Band gap, by material and method

Hg2TeBr3 (P21/c): calculated: DFT-HSE06 2.68 eV; r2SCAN+D4 2.16 eV; r2SCAN+rVV10 2.11 eV | experiment: 2.03 eV (optical absorption edge)
rock-salt ThS: calculated: DFT-PBEsol 0.00 eV; DFT-HSE06 0.00 eV; DFT-r2SCAN 0.00 eV; DFT (LDA) 0.00 eV; r2SCAN+SOC 0.00 eV | experiment: 0 eV (a metal, no gap)
LiMgBi (F-43m): calculated: DFT (LDA) 0.00 eV; DFT-PBEsol 0.00 eV; DFT-r2SCAN 0.00 eV; r2SCAN+rVV10 0.00 eV; DFT-PBE 0.00 eV | experiment: 0.4 eV (antifluorite type)
Chevrel phase NaMo6S8: calculated: DFT-PBEsol 0.00 eV; DFT-r2SCAN 0.00 eV | experiment: 0 eV (Chevrel, a metal, no gap)